{"formula": "trigonal Tb2CH2", "sg": "P-3m1, #164", "xc": "PBE", "ρ [g/cm³]": 7.71, "E_hull (compound itself excluded from the hull) [meV per atom]": 27, "D(EF) [per eV per atom]": 0.08}
{"formula": "monoclinic strontium zinc arsenide Sr2Zn2As3", "sg": "C2/m, #12", "measured": "volume 23.86 Å³/atom (173 K, diffraction)", "xc": "PBE", "volume [Å^3/atom]": 24.5}
{"formula": "monoclinic Cs5V2Sb2As2", "sg": "C2/m, #12", "xc": "r²SCAN+rVV10", "ρ [g/cm³]": 4.85, "E_hull (compound itself excluded from the hull) [meV per atom]": 58, "E_coh [eV per atom]": 2.89}
{"formula": "monoclinic YFe2AsF4", "sg": "C2/m, #12", "case": "element: Fe", "xc": "PBEsol+U+V (U and V by linear response)", "maximum local magnetic moment (PBEsol+U+V) [μB]": 3.18}
{"formula": "Na2CdO2", "sg": "Pbcn", "xc": "r2SCAN", "heat of formation [eV per atom]": -1.34}
{"formula": "triclinic Sr3LaCrTc3O12", "sg": "P1, #1", "xc": "r2SCAN", "net spin moment [Bohr magnetons per atom]": 0.00}
{"formula": "rhombohedral CaFeO3 (calcium ferrate(IV))", "sg": "R-3c, #167", "xc": "r²SCAN+U", "net spin moment [Bohr magnetons per atom]": 0.80}
{"formula": "orthorhombic SiTeS", "sg": "I2_12_12_1, #24", "xc": "r2SCAN", "heat of formation [eV per atom]": -0.38}